Pb$_{2}$ScNbO$_{6}$ (P4/mmm, #123), in the Ba$_{2}$ScNbO$_{6}$ lattice
functional: PBEsol
calculated band gap: 1.51 eV
experiment: unstrained Pb2ScNbO6 (alloy, Pm-3m): band gap = 3.2 eV (optical absorption edge)

rock salt NaF, ε$_{biax}$ = +2% in the (111) plane
functional: GW (G₀W₀@PBE)
calculated band gap: 10.21 eV
experiment: unstrained NaF (Fm-3m): band gap = 11.5 eV (approximate)

Zr$_{4}$TaNbMo$_{2}$N$_{8}$ (Fmm2, #42), ε$_{biax}$ = +3% in the (001) plane
functional: PBEsol
calculated band gap: 0.00 eV

Ca2PBr (P-6m2)
functional: HSE06@PBE
calculated band gap: 2.07 eV

tetragonal BaTiO3 (P4mm)
functional: GW (G₀W₀@PBE)
calculated band gap: 3.28 eV
experiment: band gap = 3.3 eV (perovskite, approximate)

In2CS (R-3m)
functional: PBEsol
calculated band gap: 0.00 eV

InGaScAlO6 (Cm), at 2.5 GPa
functional: HSE06
calculated band gap: 4.37 eV

Sn4SSeTe6 (Pm)
functional: HSEsol
calculated band gap: 0.00 eV

ordered Mg$_{0.25}$Zn$_{0.75}$O (I$\bar{4}$2m, #121), ε$_{biax}$ = -3% in the (100) plane
functional: HSE06@PBE
calculated band gap: 2.99 eV
experiment: Mg0.25Zn0.75O (alloy, wurtzite, P63mc): band gap = 3.8 eV (film, 300 K, optical absorption)

rhombohedral GeTe, under 6 GPa pressure
functional: PBEsol0
remark: doubtful: the k-points may have missed a band edge, or a crossing of bands
calculated band gap: 0.98 eV
experiment: GeTe (R3m) at ambient pressure: optical gap = 0.5 eV

Cu$_{2}$InGaO$_{4}$ (P2/m, #10), uniaxial strain ε = -3% along [100]
functional: PBE
calculated band gap: 0.73 eV

TaPt$_{3}$S$_{6}$Se$_{2}$ (P2/m, #10), biaxially strained by +2% in the (100) plane, cell otherwise fixed
functional: GFN1-xTB (tight binding)
calculated band gap: 0.00 eV

Ba$_{3}$ZrTi$_{2}$O$_{9}$ (Amm2, #38), ε$_{biax}$ = +1% in the (001) plane
functional: HSE06+D3(BJ)-ATM
calculated band gap: 3.59 eV

GeSi$_{4}$C$_{4}$Sn (P3m1, #156), ε$_{biax}$ = +1% in the (10$\bar{1}$0) plane
functional: GFN1-xTB (tight binding)
calculated band gap: 0.00 eV

ScTeCl, sheet, +1% uniaxial strain along the shortest lattice vector
functional: HSEsol
calculated band gap: 2.93 eV

ordered Zr$_{0.25}$Ti$_{0.75}$S$_{2}$, sheet
functional: PBEsol
calculated band gap: 0.17 eV

ordered AlP$_{0.2}$As$_{0.8}$ (I$\bar{4}$, #82)
functional: PBEsol
calculated band gap: 1.34 eV

In2AlP2Sb (I-4m2), +0.75% biaxial strain in the (001) plane
functional: HSE06@PBE
calculated band gap: 0.88 eV

KH$_{2}$PO$_{3}$Te (Cm, #8)
functional: HSE06@PBE
calculated band gap: 4.04 eV

InAsO$_{4}$ (P3$_{1}$21, #152)
functional: PBEsol
calculated band gap: 2.40 eV

cubic perovskite PbHfO$_{3}$
functional: TASK
calculated band gap: 3.76 eV
experiment: PbHfO3 (perovskite, Pbam): band gap = 3.4 eV (optical measurement)

SnGe13 (Cm), -3% biaxial strain in the (010) plane
functional: PBE0
calculated band gap: 0.00 eV

Pb$_{2}$ZrTiO$_{6}$ (P4/mmm, #123)
functional: PBEsol
remark: doubtful
calculated band gap: 2.20 eV

Al$_{3}$P$_{2}$As (Pmm2, #25), [001], [100] shear strain component = +3.6%
functional: HSE06@PBE
calculated band gap: 1.88 eV